## Zr$_6$FeP$_2$ (P$\bar{6}$2m)
r2SCAN results
volume: 19 Å³ per atom

## AgAu$_2$ (Cmcm)
r2SCAN results
volume: 17 Å³ per atom

## Sc$_2$ZnIn$_2$ (Amm2)
r2SCAN results
volume: 21 Å³ per atom

## SrHf$_7$O$_{15}$ (P1)
r2SCAN results
volume: 12 Å³ per atom

## KHg$_6$ (Pnma)
r2SCAN results
volume: 29 Å³ per atom

## ZnMnCl$_6$ (P$\bar{3}$1m)
r2SCAN+U+rVV10 results
volume: 24 Å³ per atom

## CsLiTiF$_6$ (Pbcn)
r2SCAN results
volume: 16 Å³ per atom
experiment: volume 15.73 Å³/atom (295 K, diffraction)

## NpO$_2$I (P2$_1$/m)
r2SCAN+rVV10 results
volume: 22 Å³ per atom

## PbSn$_5$Br$_{12}$ (C2/m)
r2SCAN+rVV10 results
volume: 34 Å³ per atom

## LAO (P$\bar{1}$)
r2SCAN results
volume: 14 Å³ per atom
experiment: LaAlO3 (Pm-3m): volume 11.08 Å³/atom (diffraction)

## VCo$_9$Al$_2$ (P4/mmm)
r2SCAN results
volume: 11 Å³ per atom

## Ca$_2$Mg$_5$As$_3$N$_2$ (I4/mmm)
r2SCAN results
volume: 18 Å³ per atom

## Sr$_2$BiSnSe$_5$ (Cmc2$_1$)
r2SCAN+rVV10 results
volume: 29 Å³ per atom

## ordered Sn$_2$SbTe$_{0.5}$Se$_{0.5}$ (Fmm2)
r2SCAN+rVV10 results
volume: 29 Å³ per atom

## Ti$_4$Mn$_3$Ru (P4/mmm)
r2SCAN results
volume: 14 Å³ per atom

## Ac$_3$AuO$_6$ (P2/m)
r2SCAN results
volume: 17 Å³ per atom

## Zr$_2$CrPt$_9$ (P4/mmm)
r2SCAN results
volume: 16 Å³ per atom

## Ba$_2$Pt$_3$AuSn$_4$ (P$\bar{4}$m2)
r2SCAN results
volume: 25 Å³ per atom

## LiScIn$_2$Cl$_6$ (Fm$\bar{3}$m)
r2SCAN+rVV10 results
volume: 24 Å³ per atom

## TiNbAu$_6$ (C2/m)
r2SCAN results
volume: 17 Å³ per atom

## KGdCoO$_3$ (Cmcm)
r2SCAN+U results
volume: 17 Å³ per atom

## Ag$_4$Au$_5$ (I4/mmm)
r2SCAN results
volume: 18 Å³ per atom

## Sr$_2$YPt$_4$Ga$_3$ (P$\bar{4}$m2)
r2SCAN results
volume: 21 Å³ per atom

## Sr$_4$S$_3$ (R$\bar{3}$m)
r2SCAN+rVV10 results
volume: 31 Å³ per atom